First-principles data

| Compound | Space group | Case | Theory | Remark | Result | measured |
|---|---|---|---|---|---|---|
| MgSc2SiO6 | R-3, no. 148 | - | DFT-r2SCAN | - | average volume per atom 9.8 Å3/atom | - |
| Fe7CoN2 | I4/mmm, no. 139 | - | PET-OMat-S (machine-learned potential) | - | modulus of rigidity (Hill average) 51.10 GPa; Young's modulus E in the Hill approximation 136.8 GPa; elastic tensor component C11 196.9 GPa; elastic tensor component C12 121.0 GPa; elastic tensor component C13 98.16 GPa; elastic tensor component C33 247.3 GPa | - |
| Hf2ZrNbN4 | Pmmm, no. 47 | - | DFT-r2SCAN | - | average volume per atom 11.5 Å3/atom | - |
| Pt2CdZn | Pmmm, no. 47 | on the lattice of Pt2AgZn | DFT-PBEsol | - | bulk resistivity at room temperature 3.3 μΩ cm | - |
| yttrium fluoroselenide | P4/nmm, no. 129 | - | mBEEF | - | average volume per atom 18.0 Å3/atom | YSeF (Pnma): volume 21.28 Å³/atom (diffraction) |
| copper aluminum diselenide | P4_2/m, no. 84 | +1.5% biaxial strain in the (001) plane | SOGGA | - | lowest q = 0 optical phonon frequency ν_opt (minus sign if imaginary) 40.88 cm⁻¹ | - |
| ScGaAl2N4 | P-42m, no. 111 | - | PET-MAD-S 1.6+D3(BJ) (machine-learned potential) | - | modulus of rigidity (Hill average) 88.53 GPa; Young's modulus E in the Hill approximation 228.9 GPa; elastic tensor component C11 250.6 GPa; elastic tensor component C12 147.9 GPa; elastic tensor component C13 150.5 GPa; elastic tensor component C33 261.5 GPa | - |
| Zr6CB5 | P4/mmm, no. 123 | on the lattice of Zr6CN5 | WC | - | mean density of states in a window of roughly ±0.4 eV centred on E_F 0.478 states/eV per atom | - |
| Ba4CdTe5 | I4/mmm, no. 139 | - | vdW-DF2 | - | average volume per atom 44.7 Å3/atom | - |
| CaB2SnO6 | R-3c | - | MACE-MPA-0 (machine-learned potential) | - | average volume per atom 11.5 Å3/atom | CaB2SnO6 (R-3): volume 10.96 Å³/atom (diffraction) |
| In5Si | P2/m, no. 10 | - | DFT-r2SCAN | - | average volume per atom 24.8 Å3/atom | - |
| delta′-dititanium nitride | I4_1/amd, no. 141 | - | GFN1-xTB (tight binding) | without LO-TO splitting | ω_max(Γ) 326 cm⁻¹ | - |
| Ga2AlN3 | I-4m2, no. 119 | -0.75% biaxial strain in the (110) plane | mBEEF | - | ΔE vs. the undeformed cell 1.034 meV atom⁻¹; ⟨σ_∥⟩ (tension positive) -2.290 GPa | - |
| SrSnSSe | P4/mmm, no. 123 | - | DFT-HSE06 | - | average volume per atom 27.7 Å3/atom | - |
| BeCaSnSiP4 | I-4, no. 82 | - | PET-MAD-S 1.6 (machine-learned potential) | - | B_0 65 GPa | - |
| W2NbC2Si | Amm2 | - | DFT-PBEsol | - | ΔH_f -0.13 eV per atom | - |
| Cd3Zn2Se3STe | Cm, no. 8 | - | Stillinger-Weber (force field) | - | modulus of rigidity (Hill average) 30.18 GPa; Young's modulus E in the Hill approximation 77.62 GPa; maximum zone-centre phonon frequency ω_max of the modelled cell 404.2 cm⁻¹; enthalpy of mixing ΔH_mix from the Imm2 end members Cd3Zn2Se4Te and Cd3Zn2S4Te 4.118 meV atom⁻¹; Hill-averaged Poisson ratio 0.286; longitudinal sound speed in the polycrystalline material 4.280 km/s | - |
| ScV2Ga4 | I4/mmm, no. 139 | - | DFT-r2SCAN | - | bulk resistivity at room temperature 28.6 μΩ cm | - |
| In4GaN5 | R-3m, no. 166 | - | DFT-r2SCAN | - | crystal density 8.313 g/cm^3; average distance from each atom to its closest neighbor 2.274 Å; a-axis length 3.232 Å; lattice constant c 39.67 Å; mean distance between the indium site and the 6 closest atoms 2.311 Å | - |
| RbLiO | P4/nmm, no. 129 | - | DFT-PBEsol | doubtful | effective mass of electrons 0.37 m_e | - |
| Hf2MoIn | P4/mmm, no. 123 | at 4 GPa | optB86b-vdW | - | mean density of states in a window of roughly ±0.2 eV centred on E_F 0.555 states/eV per atom; average v_F 4.301 10⁵ m/s | - |
| CsRbSe | F-43m, no. 216 | - | DFT (LDA) | - | ΔH_f -1.12 eV per atom | - |
| Li5Ag3 | Cmmm, no. 65 | - | PBEsol+SOC | - | mean density of states in a window of roughly ±0.2 eV centred on E_F 0.350 states/eV per atom | - |
| AuB | P4/nmm | on the lattice of IrB | DFT-r2SCAN | - | average distance from each atom to its closest neighbor 2.113 Å; mean distance between the gold site and the 4 closest atoms 2.204 Å | - |